{"compound": "P-gold monobromide", "method": "LDA (VWN)", "hole effective mass mh* harmonically averaged over directions [m_0]": 0.649}
{"compound": "rhombohedral PbSnSi6", "space_group": "R3m", "method": "MACE-MPA-0 (machine-learned potential)", "remark": "without LO-TO splitting", "ω_max(Γ) [cm^-1]": 389}
{"compound": "dhcp palladium", "space_group": "P63/mmc", "system": "under biaxial strain of +3% in the (0001) plane", "method": "GFN1-xTB (tight binding)", "energy relative to the unstrained structure [meV per atom]": 8.254, "mean in-plane stress σ∥ (positive = tensile) [GPa]": 2.734}
{"compound": "cubic niobium metal (Nb)", "space_group": "Im-3m", "system": "external pressure of 4 GPa", "method": "vdW-DF-cx", "average volume per atom [Å³/atom]": 17.2, "measured": "Nb (Im-3m) at ambient pressure: volume = 17.98 Å³/atom (diffraction)"}